Computed values

Crystal & Symmetry & expt. & Method & Mean atomic volume [Å^3/atom] \\
\hline
Rh2FeSn & I4/mmm & - & revPBE & 16 \\
monoclinic Bi$_4$Pb$_7$Se$_{13}$ & C2/m & volume 28.80 Å³/atom (300 K, diffraction) & BEEF-vdW & 31 \\
red bronze Mo$_3$KO$_9$ & C2/m & volume 13.59 Å³/atom (diffraction) & AM05 & 15 \\
Tl2Hg3S4 & C2/c & volume 25.07 Å³/atom (293 K, diffraction) & MS2 & 26 \\
orthorhombic BaV$_2$O$_6$·H$_2$O & P2$_1$2$_1$2$_1$ & - & vdW-DF2 & 15 \\
rutile NiF2 & P42/mnm & volume 11.11 Å³/atom (diffraction) & r2SCAN & 11 \\
epsilon-CoSi & - & - & B3LYP & 11 \\
LaRu4P12 & Im-3 & - & r2SCAN & 16 \\